delafossite AgAlO2 (space group R-3m), -1.6% strain applied along the [1-100] axis by SOGGA11 -> volume per atom 11.1 Å³/atom [experiment: unstrained AgAlO2 (P63/mmc): volume = 11.09 Å³/atom (diffraction)]
Ti2TaAl3 (space group Cmmm), -3.6% strain applied along the [100] axis by r²SCAN -> volume per atom 16.0 Å³/atom
Ba4Rh2Au2CN (space group I4/mmm) by r²SCAN -> volume per atom 25.5 Å³/atom
Pb7Bi2 (space group P-31m), biaxially strained by -1.6% in the (0001) plane by r2SCAN+SOC -> volume per atom 31.2 Å³/atom
Pb7S5Se2 (space group C2/m) by r2SCAN+rVV10 -> volume per atom 27.0 Å³/atom
Pd3Sb2S8 (space group P-3m1) by rVV10 -> volume per atom 25.9 Å³/atom
FeCo3 (space group Pmmn), under 2.5 GPa by PBEsol -> volume per atom 10.1 Å³/atom
Cu3Ag3Sn2In2 (space group Pm) by r²SCAN -> volume per atom 18.8 Å³/atom
Ta2Se (space group P4/nmm), -1% biaxial strain in the (001) plane by HSE06+D3(BJ) -> volume per atom 17.0 Å³/atom [experiment: unstrained Ta2Se (P4/nmm): volume = 18.67 Å³/atom (diffraction)]
alpha-CF4, under 0.5 GPa by r2SCAN+D3(BJ) (remark: doubtful: two programs disagree under rVV10) -> volume per atom 12.0 Å³/atom [experiment: CF4 (C2/c) at ambient pressure: volume = 13.32 Å³/atom (diffraction)]
SnH3BrClF (space group Pnma) by r2SCAN+rVV10 -> volume per atom 20.6 Å³/atom
1T-NbSe2 (space group P-3m1) by rev-vdW-DF2 -> volume per atom 21.5 Å³/atom [experiment: NbSe2 (P-6m2): volume = 22.24 Å³/atom (diffraction)]
Cs2LiYI6 (space group Fm-3m), -1% strain applied along the [110] axis by MACE-MPA-0 (machine-learned potential) -> volume per atom 44.4 Å³/atom
Cu2Fe2TeO6 (space group C2/m) by r²SCAN -> volume per atom 11.7 Å³/atom
LuCuAl4Ge2 (space group R-3m) by r²SCAN -> volume per atom 18.3 Å³/atom
AuAlS2 (space group I-42d) by PBEsol -> volume per atom 20.6 Å³/atom
LaZn3Al (space group I4mm), +1.6% uniaxial strain along [110] by PBEsol -> volume per atom 19.3 Å³/atom
W (space group I4/mmm) by HSEsol -> volume per atom 15.9 Å³/atom [experiment: W (Im-3m): volume = 15.85 Å³/atom (298 K, diffraction)]
Ba2SrMnO6 (space group Fm-3m) by r²SCAN -> volume per atom 15.1 Å³/atom
Co6Al5Ga3 (space group Pm) by SevenNet-l3i5 (machine-learned potential) -> volume per atom 13.2 Å³/atom
VPd5 (space group Cmmm), biaxially strained by -1.6% in the (100) plane by SOGGA -> volume per atom 13.9 Å³/atom
CuScTe2 (space group I-42d) by HSE06 -> volume per atom 30.8 Å³/atom
gamma-brass Au9In4, biaxially strained by +3% in the (001) plane by PET-OMat-S (machine-learned potential) -> volume per atom 19.8 Å³/atom [experiment: unstrained Au9In4 (P-43m): volume = 18.34 Å³/atom (diffraction)]
KNaLiAg3P2 (space group R3m) by vdW-DF-cx -> volume per atom 21.7 Å³/atom